DFT results

compound & space group & case & functional & remark & result & lab value \\
\hline
Al2NiTa(1 0 0) surface & I-4m2 & film thickness 5.7 Å & PBE & - & surface energy 2.0 J/m² & - \\
BTaO4(1 1 0) surface & I41/amd & film thickness 8.8 Å & PBE & - & theoretical band gap Eg 3.4 eV & - \\
wurtzite ZnS & P63mc & neutral H interstitial, under -0.5% of biaxial strain in the (0001) plane, 36-atom cell, Zn-rich & PBE+D4 & doubtful: it includes the strain energy of another functional's geometry & defect formation energy 2.3 eV & - \\
AlGaN2 & P3m1 & zinc incorporated on the gallium sublattice, on 1 of 9 sublattice sites & PET-OMAD-S (machine-learned potential) & - & substitutional energy 1.8 eV & - \\
Cd3SSe2 & I-4m2 & neutral cadmium vacancy (next to 4 Se), 30-atom supercell, elemental reference states & PET-OMat-S (machine-learned potential) & - & defect formation energy 3.4 eV & - \\
ZnCdSSe & Pmc21 & - & HSE06@PBE & - & theoretical band gap Eg 1.9 eV & Cd0.5Zn0.5S0.5Se0.5 (wurtzite, P63mc): band gap 2.43 eV (film, 300 K, optical transmission) \\
AlGaIn2O6 & R3 & neutral lithium interstitial defect, 40-atom supercell, elemental reference states & MACE-MPA-0 (machine-learned potential) & - & defect formation energy -0.1 eV & - \\
MgBa2 & I4/mcm & - & PBEsol & - & unit-cell parameter a 8.923 Å; c 7.159 Å; density 3.483 g/cm^3; nearest-neighbor distance averaged over all atoms 3.706 Å; smallest interatomic separation 3.580 Å & - \\
PtBaSi & P213 & neutral silicon-on-platinum antisite, 24-atom supercell, elemental reference states & PET-OMAD-S (machine-learned potential) & - & defect formation energy 1.7 eV & - \\
SnGe4STe4(11-20) surface & R3m & film thickness 8.4 Å & r2SCAN & doubtful: it includes the strain energy of another functional's geometry & surface energy 0.2 J/m² & - \\
ScZrHf2Si2Ge2 & Pm & - & r2SCAN & - & density of states N(E) averaged over approximately EF ± 0.4 eV 0.367 states/eV per atom & - \\
Al2O3(11-20) surface & R-3 & film thickness 4.8 Å & PBE & - & theoretical minimum vertical band gap 3.557 eV & bulk Al2O3 (α, R-3c): band gap 8.7 eV (single crystal) \\
wurtzite CdSe(11-20) surface & - & film thickness 8.6 Å & r2SCAN & - & CBM depth below vacuum 4.1 eV & CdSe (hexagonal, P63mc): electron affinity 4.95 eV \\
chalcopyrite SnCdAs2(1 1 0) surface & I-42d & film thickness 6.5 Å & PBEsol & - & surface energy 0.6 J/m² & - \\
RhPtO4 & Cmmm & neutral O vacancy (next to 2 Pt and 1 Rh), 24-atom cell, from the pure elements & PBE & doubtful: it includes the strain energy of another functional's geometry & defect formation energy 2.2 eV & - \\
Zn4TeS3 & P-43m & - & PBE & - & highest Γ-point phonon frequency of the simulation cell 275.5 cm⁻¹; ΔH_mix relative to ZnTe (F-43m) and ZnS (F-43m) 52.37 meV/atom & - \\
SnSSe & P21/m & - & r²SCAN+D3(BJ) & doubtful: it includes the strain energy of another functional's geometry & ΔEf -0.5 eV/atom & - \\
D022 Pt3V & - & - & r2SCAN & - & total magnetic moment per atom 0.3 μB per atom & saturation moment per atom 0.025 μB (4.2 K, high-field magnetization to 150 kOe) \\
CGe2Si5 & R3m & arsenic incorporated on the germanium sublattice (site 2 of 2), on 1 of 8 sublattice sites & MACE-MPA-0 (machine-learned potential) & - & substitutional energy -0.2 eV & - \\
BeZnS2 & P3m1 & P substituting for S (next to 3 Be and 1 Zn), under -3% of biaxial strain in the (0001) plane, 1 in 18 & PBE & - & unit-cell parameter a 3.531 Å; c 6.140 Å; average distance from the dopant site to its 4 nearest neighbors 2.170 Å; relative change in mean atomic volume 0.402 % & - \\
HgCdSTe & P2 & antimony incorporated on the tellurium sublattice (next to 2 Cd and 2 Hg), on 1 of 6 sublattice sites & MACE-MPA-0 (machine-learned potential) & - & substitutional energy 0.7 eV & - \\
A-type Lu2O3 & P-3m1 & (10-11) surface, 10.9 Å film & PBE & - & valence band maximum below the vacuum level 2.1 eV & - \\
InAuSe2 & - & neutral gold-on-selenium antisite (4-fold site) in a sheet, 36 atoms/cell & PBE & - & thickness between the outermost atoms 3.773 Å; avg. 1NN radial relaxation around the defect (+ outward, − inward) 0.170 Å; maximum host-atom displacement 0.247 Å & - \\
Ga3In2As5(11-20) surface & R3m & film thickness 4.1 Å & r²SCAN+D3(BJ) & - & theoretical minimum vertical band gap 2.045 eV & Ga0.6In0.4As (alloy, F-43m): band gap 0.9 eV (polycrystal, direct, n-type, extrapolated to 0 K, optical absorption) \\